DFT results

Formula	Space group	System	Method	Remark	Result	lab value
In$_{3}$GaO$_{6}$	R3, No. 146	-	GW (G0W0 from PBE)	-	calculated band-gap energy 2.40 eV	-
PtNiAl$_{3}$	Cm, No. 8	Si dopant on an Al site (next to 6 Al, 2 Ni and 3 Pt), doped at 1 in 18, biaxially strained by -0.5% in the (11$\bar{2}$0) plane	PBE	-	N(E) within ~0.4 eV of E$_{F}$ 0.228 states/eV per atom	-
SiSn	Imm2	neutral Si-on-Sn antisite (site 2 of 3), 30-atom cell, Si-rich	PBEsol	-	formation enthalpy 0.25 eV	-
Hf$_{3}$Co$_{2}$Ge$_{3}$	Cmcm, No. 63	-	SevenNet-l3i5 (machine-learned potential)	-	formation energy from the elements -0.68 eV per atom	-
SrCuP	P6$_{3}$/mmc, No. 194	neutral native Cu interstitial, cell size N$_{atoms}$ = 24	PBEsol	-	N(E) within ~0.4 eV of E$_{F}$ 0.233 states/eV per atom	-
sodium metaantimonite (NaSbO$_{2}$)	C2/c, No. 15	-	r²SCAN	-	electron effective mass m* 0.40 m_0	-
C54 titanium digermanide(001) surface	Fddd, No. 70	6.6 Å thick film	PBE	-	surface energy 1.54 J m-2	-
Ga$_{2}$BP$_{3}$	Cc, No. 9	neutral native B interstitial, 36-atom cell, μ$_{i}$ = μ$_{i}$(pure element)	r²SCAN	doubtful	formation enthalpy 3.28 eV	-
WMo$_{2}$S$_{6}$	Cm, No. 8	2D slab, 1-layer-thick film	optB88-vdW	-	IP 6.13 eV	-
CdI2-type magnesium diiodide	P$\bar{3}$m1, No. 164	2D slab, 2L	r²SCAN	-	CBM depth below vacuum 2.49 eV	-
Li$_{2}$NbBiO$_{6}$	R$\bar{3}$, No. 148	-	r²SCAN	-	formation energy from the elements -2.04 eV per atom	-
Ti$_{2}$CuAl	P4/mmm, No. 123	-	PBEsol	-	bulk modulus B 129 GPa	-
In$_{2}$AlP$_{2}$Sb	P$\bar{3}$m1, No. 164	-	PET-MAD-S 1.6 (machine-learned potential)	without LO-TO splitting	maximum zone-center phonon frequency (no LO-TO splitting) 272 1/cm	-
LiAlC	F$\bar{4}$3m, No. 216	-	PBEsol	-	Δn (n$_{e}$ − n$_{o}$) 0.000	-
HInO$_{2}$(100) surface	Pmn2$_{1}$, No. 31	8.3 Å thick film	SevenNet-l3i5 (machine-learned potential)	-	surface energy 1.18 J m-2	-
Ru2Ni	P-3m1	(11-20) surface, 6.6 Å film	PBEsol	-	N(E) within ~0.2 eV of E$_{F}$ 1.410 states/eV per atom	-
ZrTi2N3	I4/mmm	Mn substituting for Ti, 1 in 10	PBE	-	ΔE$_{sub}$ 3.02 eV	-
Ga2NAs	R3m	(11-20) surface, 5.4 Å film	PBE	-	⟨d$_{NN}$⟩ 2.064 Å; distance between the top and bottom atomic planes of the slab 4.587 Å; shortest interatomic distance 1.889 Å	-
cubic trisodium bismuthide	-	Ge dopant on a Bi site, 1/8 substitution	r²SCAN	doubtful: it includes the strain energy of another functional's geometry	ΔE$_{sub}$ 2.02 eV	-
FePt$_{2}$Ni$_{4}$	R$\bar{3}$m, No. 166	-	PBE	-	N(E) within ~0.2 eV of E$_{F}$ 1.362 states/eV per atom; spin polarization near E$_{F}$ -71.54 %; largest local magnetic moment (spin contribution) 2.906 Bohr magnetons	-
Ti$_{2}$NO(11$\bar{2}$0) surface	R$\bar{3}$m, No. 166	7.5 Å thick film	SevenNet-l3i5 (machine-learned potential)	-	surface energy 1.90 J m-2	-
ZrTaIr$_{2}$Si$_{2}$(100) surface	Pmn2$_{1}$, No. 31	7.7 Å thick film	PET-OMat-S (machine-learned potential)	-	surface energy 2.47 J m-2	-
HfZr$_{3}$O$_{8}$	Amm2, No. 38	neutral interstitial Li, cell size N$_{atoms}$ = 24	PBE	-	total magnetization of the cell 0.969 Bohr magnetons; largest local magnetic moment (spin contribution) 0.165 Bohr magnetons	-
boron nitride (BN)	Fmm2, No. 42	-	rev-vdW-DF2	-	atomic volume 9.0 Å³/atom	BN (F-43m): volume 5.91 Å³/atom (diffraction)
V2AlC MAX phase	P63/mmc	neutral Al-on-V antisite, 32-atom cell	r²SCAN	-	average displacement of first-nearest-neighbor atoms away from the defect site 0.031 Å; largest atomic shift in the host crystal 0.044 Å	-
MgScAlO$_{4}$	R3m, No. 160	neutral native Sc interstitial, +0.5% biaxial strain in the (0001) plane of the ordered structure, 28-atom supercell	PBE	doubtful	total magnetization of the cell 0.498 Bohr magnetons; largest local magnetic moment (spin contribution) 0.265 Bohr magnetons	-
Cd$_{6}$Se$_{5}$S	P31m, No. 157	-	PBEsol	-	density 5.537 g/cm^3; ⟨d$_{NN}$⟩ 2.587 Å; lattice parameter a 7.398 Å; c-axis lattice parameter 6.968 Å; Se–neighbour distance averaged over the 4 closest atoms 2.632 Å; S–neighbour distance averaged over the 4 closest atoms 2.531 Å	-
alpha-tin(II) selenide	-	2D slab, 2L	HSE06@PBE	-	calculated band-gap energy 1.26 eV	SnSe (alpha phase, Pnma): band gap 1.4 eV (few layers, film, 6 layers, 4.2 K, scanning tunneling spectroscopy)
VNbC$_{2}$	R$\bar{3}$m, No. 166	-	PBEsol	-	N(E) within ~0.4 eV of E$_{F}$ 0.463 states/eV per atom	-
GaAl$_{4}$As$_{5}$(100) surface	I$\bar{4}$, No. 82	18.0 Å thick film	PBE+D3	-	IP 4.95 eV	-
BiSb$_{3}$Se$_{4}$Te$_{2}$	-	2D slab	PBE0@PBE	-	IP 6.25 eV	-
Ta$_{2}$CoNiSi$_{2}$	R3m, No. 160	neutral Co-on-Ni antisite, cell size N$_{atoms}$ = 24	PBEsol	-	average displacement of first-nearest-neighbor atoms away from the defect site -0.016 Å; largest atomic shift in the host crystal 0.023 Å	-